Calculated properties

Crystal	Space group	Functional	Remark	E_f [eV/atom]	observed
Heusler TiRu2Al	Fm-3m	r2SCAN	-	-0.84	-
CoCuAl2	Fm-3m	WC	-	-0.37	-
YBi2O4F	P4/mmm	PBEsol	-	-2.21	-
ordered Hf0.5Zr0.5N	P-6m2	r2SCAN	-	-1.88	-
Rb3NbO8	I-42m	LDA	-	-1.69	-
MoTaW2	P4mm	r2SCAN	-	-0.12	-
ordered Ba0.75Sr0.25	Fm-3m	PBE+D3	doubtful: it includes the strain energy of another functional's geometry	0.01	-
ordered Ga0.5Al0.5Sb	R-3m	LAK	doubtful: it includes the strain energy of another functional's geometry	0.18	-
SrSi	Cmcm	PBEsol	-	-0.52	formation enthalpy = -103.4 kJ/mol, or -0.5358 eV/atom (powder, 298 K, Knudsen effusion mass spectrometry and weight loss)
ScInAlN3	P3m1	PET-MAD-S 1.6 (machine-learned potential)	-	-1.12	-
Nb3VN4	P-6m2	AM05	-	-1.19	-
SrIn2	P63/mmc	r2SCAN	-	-0.63	-